SG4 predicts that RbNaMg2As2 (space group P4mm) has a c33 of 23.81 GPa, a c44 of 9.38 GPa, a Poisson's ratio (Hill) of 0.240, a polycrystalline P-wave velocity of 3.654 km s⁻¹, a polycrystalline transverse sound velocity of 2.136 km s⁻¹ and a θD from the mean sound velocity of 236.7 K. r2SCAN predicts that Mg2Cd3Te5 (space group I-4m2) has a c33 of 49.39 GPa, a c44 of 19.41 GPa, a Poisson's ratio (Hill) of 0.342, a polycrystalline P-wave velocity of 3.437 km s⁻¹, a polycrystalline transverse sound velocity of 1.683 km s⁻¹ and a θD from the mean sound velocity of 172.6 K. PBEsol gives AgZr6Al (space group P4/mmm) a c33 of 146.0 GPa, a c44 of 52.62 GPa, a Poisson's ratio (Hill) of 0.323, a polycrystalline P-wave velocity of 4.856 km s⁻¹, a polycrystalline transverse sound velocity of 2.485 km s⁻¹ and a θD from the mean sound velocity of 303.4 K. PBEsol gives CaAuAl4Ge2 (space group R-3m) a c33 of 115.2 GPa, a c44 of 41.72 GPa, a Poisson's ratio (Hill) of 0.248, a polycrystalline P-wave velocity of 5.100 km s⁻¹, a polycrystalline transverse sound velocity of 2.951 km s⁻¹ and a θD from the mean sound velocity of 359.2 K. PBEsol predicts that SrCo2Pb2 (space group I4/mmm) has a c33 of 94.17 GPa, a c44 of 24.95 GPa, a Poisson's ratio (Hill) of 0.345, a polycrystalline P-wave velocity of 3.265 km s⁻¹, a polycrystalline transverse sound velocity of 1.588 km s⁻¹ and a θD from the mean sound velocity of 190.2 K. rVV10 predicts that PbAt2 (space group P6_3mc) has a c33 of 27.01 GPa, a c44 of 8.48 GPa and a Poisson's ratio (Hill) of 0.320. PBEsol gives Ba4SnP (space group P4/mmm) a c33 of 53.20 GPa, a c44 of 5.74 GPa, a ħω_p (directional average) of 1.940 eV, an in-plane Drude plasma frequency of 1.915 eV, a Drude plasma frequency for light polarized along c of 1.988 eV and a product of resistivity and electron mean free path, averaged over directions of 38.45 10⁻¹⁶ Ω m². PBEsol gives ZrCoGe2Si2 (space group R3m) a c33 of 291.8 GPa, a c44 of 106.0 GPa, a ħω_p (directional average) of 3.857 eV, an in-plane Drude plasma frequency of 3.604 eV, a Drude plasma frequency for light polarized along c of 4.319 eV and a product of resistivity and electron mean free path, averaged over directions of 19.54 10⁻¹⁶ Ω m². PBEsol gives LiSr2CuO4 (space group P4/mmm) a c33 of 184.8 GPa, a c44 of 49.52 GPa, a Poisson's ratio (Hill) of 0.265, a polycrystalline P-wave velocity of 5.950 km s⁻¹, a polycrystalline transverse sound velocity of 3.364 km s⁻¹ and a θD from the mean sound velocity of 475.3 K. PBEsol gives NaLiCdSnTe4 (space group I-4) a c33 of 23.32 GPa, a c44 of 9.98 GPa, a maximum phonon frequency at Γ (simulation cell) of 306.4 cm⁻¹, a Poisson's ratio (Hill) of 0.374, a polycrystalline P-wave velocity of 2.634 km s⁻¹ and a polycrystalline transverse sound velocity of 1.180 km s⁻¹. PBEsol+D3(BJ) gives Ga2TeS (space group P6_3mc) a c33 of 60.80 GPa, a c44 of 13.83 GPa and a Poisson's ratio (Hill) of 0.263. HSE06 gives KRhSe2 (space group R-3m) a c33 of 74.53 GPa, a c44 of 28.51 GPa, a Poisson's ratio (Hill) of 0.265, a polycrystalline P-wave velocity of 4.326 km s⁻¹, a polycrystalline transverse sound velocity of 2.446 km s⁻¹ and a θD from the mean sound velocity of 285.9 K. PBEsol predicts that Zr3ScAg4 (space group I4mm) has a c33 of 150.6 GPa, a c44 of 74.50 GPa, a Poisson's ratio (Hill) of 0.303, a polycrystalline P-wave velocity of 4.714 km s⁻¹, a polycrystalline transverse sound velocity of 2.505 km s⁻¹ and a θD from the mean sound velocity of 310.6 K. GFN1-xTB (tight binding) gives PbGe7 (space group P-4m2) a c33 of 92.73 GPa, a c44 of 30.29 GPa, a Poisson's ratio (Hill) of 0.320, a polycrystalline P-wave velocity of 4.184 km s⁻¹, a polycrystalline transverse sound velocity of 2.151 km s⁻¹ and a θD from the mean sound velocity of 241.6 K. HSE06 gives TiPtIn (space group P6_3/mmc) a c33 of 261.4 GPa, a c44 of 13.25 GPa and a Poisson's ratio (Hill) of 0.402. HSE06 predicts that KCdSbCl6 (space group P312) has a c33 of 13.33 GPa, a c44 of 5.42 GPa, a Poisson's ratio (Hill) of 0.331, a polycrystalline P-wave velocity of 2.781 km s⁻¹, a polycrystalline transverse sound velocity of 1.397 km s⁻¹ and a θD from the mean sound velocity of 147.2 K. HSE06 gives SrPdSi3 (space group I4mm) a c33 of 151.0 GPa, a c44 of 60.89 GPa, a Poisson's ratio (Hill) of 0.282, a polycrystalline P-wave velocity of 5.616 km s⁻¹, a polycrystalline transverse sound velocity of 3.093 km s⁻¹ and a θD from the mean sound velocity of 388.2 K. When it is measured, the Debye temperature is 359 K (polycrystal, calorimetric, low-temperature heat capacity). PBEsol predicts that TiTa2Ru (space group I4/mmm) has a c33 of 290.1 GPa, a c44 of 107.6 GPa, a Poisson's ratio (Hill) of 0.316, a polycrystalline P-wave velocity of 5.028 km s⁻¹, a polycrystalline transverse sound velocity of 2.608 km s⁻¹ and a θD from the mean sound velocity of 344.6 K. HSE06 predicts that TiNiP (space group P6_3/mmc) has a c33 of 245.6 GPa, a c44 of 94.17 GPa, a Poisson's ratio (Hill) of 0.292, a polycrystalline P-wave velocity of 7.279 km s⁻¹, a polycrystalline transverse sound velocity of 3.945 km s⁻¹ and a θD from the mean sound velocity of 558.4 K. HSE06 gives Lu2RhNi (space group P4/mmm) a c33 of 166.1 GPa, a c44 of 47.47 GPa, a Poisson's ratio (Hill) of 0.318, a polycrystalline P-wave velocity of 3.856 km s⁻¹, a polycrystalline transverse sound velocity of 1.991 km s⁻¹ and a θD from the mean sound velocity of 251.5 K. PBEsol gives BaRhGeSi2 (space group I4mm) a c33 of 154.4 GPa, a c44 of 53.29 GPa, a ħω_p (directional average) of 3.921 eV, an in-plane Drude plasma frequency of 3.826 eV, a Drude plasma frequency for light polarized along c of 4.106 eV and a product of resistivity and electron mean free path, averaged over directions of 19.38 10⁻¹⁶ Ω m². PBEsol predicts that Sn3Si5 (space group R3m) has a c33 of 139.7 GPa, a c44 of 37.11 GPa, a Poisson's ratio (Hill) of 0.246, an empirical Vickers hardness estimate of 6.199 GPa, a polycrystalline P-wave velocity of 5.451 km s⁻¹ and a polycrystalline transverse sound velocity of 3.164 km s⁻¹. PBEsol gives GaVO4 (space group I-4) a c33 of 36.39 GPa and a c44 of 3.03 GPa. PBEsol gives RhPtNiAl3 (space group P4mm) a c33 of 224.1 GPa, a c44 of 109.0 GPa, a Poisson's ratio (Hill) of 0.351, a polycrystalline P-wave velocity of 5.508 km s⁻¹, a polycrystalline transverse sound velocity of 2.639 km s⁻¹ and a θD from the mean sound velocity of 374.9 K.